First-principles data

AgSbTe2 (Amm2); PBEsol; bulk modulus: 61 GPa [experimental value: AgSbTe2 (rocksalt (B1), disordered Ag/Sb, Fm-3m): bulk modulus 45 GPa (powder, 300 K, high-pressure X-ray diffraction)]
GaAl5P4Sb2 (Cm); PET-OMAD-S+D3(BJ) (machine-learned potential); bulk modulus: 73 GPa
CsSrBi (P4/nmm), at 3 GPa; HSE06; bulk modulus: 26 GPa
CdPd5AlGa (I4mm); PET-OMat-S (machine-learned potential); bulk modulus: 133 GPa
Na2PdBr6 (R-3); PET-OMat-S+D3(BJ) (machine-learned potential); bulk modulus: 20 GPa
FeCoGa (I4mm); r2SCAN (remark: doubtful); bulk modulus: 152 GPa
MoPd3Si5 (P3m1); PET-OMat-S (machine-learned potential); bulk modulus: 129 GPa
CaYB2O6 (R-3); SevenNet-0 (machine-learned potential); bulk modulus: 84 GPa
ordered Ga0.25Al0.75Sb0.25As0.75 (P3m1); PET-OMat-S (machine-learned potential); bulk modulus: 58 GPa
Ca2Sc3S6 (C2/m); MACE-MPA-0 (machine-learned potential); bulk modulus: 59 GPa
rock salt yttrium monoselenide (Fm-3m); PET-OMat-S (machine-learned potential); bulk modulus: 75 GPa [experimental value: bulk modulus 82 GPa (powder, high-pressure energy-dispersive XRD)]
Ti3RuZn2 (P4/mmm); MACE-MPA-0 (machine-learned potential); bulk modulus: 134 GPa
Fe7Co (R-3m); EAM (force field); bulk modulus: 175 GPa
Pb2Sn2S3Se (R-3m); PET-OMAD-S (machine-learned potential); bulk modulus: 53 GPa
HgInAsS (R3m); PBEsol; bulk modulus: 56 GPa
Os2B3 (P6_3/mmc); r2SCAN; bulk modulus: 354 GPa [experimental value: bulk modulus 396 GPa (equation of state)]
Ti5C4O (R-3m); PBEsol; bulk modulus: 253 GPa
CaLa2CoO6 (R-3); r2SCAN; bulk modulus: 148 GPa
BaHOBr (P6_3mc); PBEsol; bulk modulus: 31 GPa
PdNi6 (C2/m); EAM (force field); bulk modulus: 167 GPa
ScFe2CoC (P4/mmm); SevenNet-l3i5 (machine-learned potential) (remark: doubtful: the cell is unstable against strain in DFT); bulk modulus: 223 GPa
Rb2PuCl6 (P-3m1); PBEsol; bulk modulus: 14 GPa
LiPtPd2 (P4/mmm), on the lattice of MgPtPd2; HSE06; bulk modulus: 100 GPa
VSSe (P6_3mc); r2SCAN+rVV10 (remark: not the ground state; doubtful); bulk modulus: 45 GPa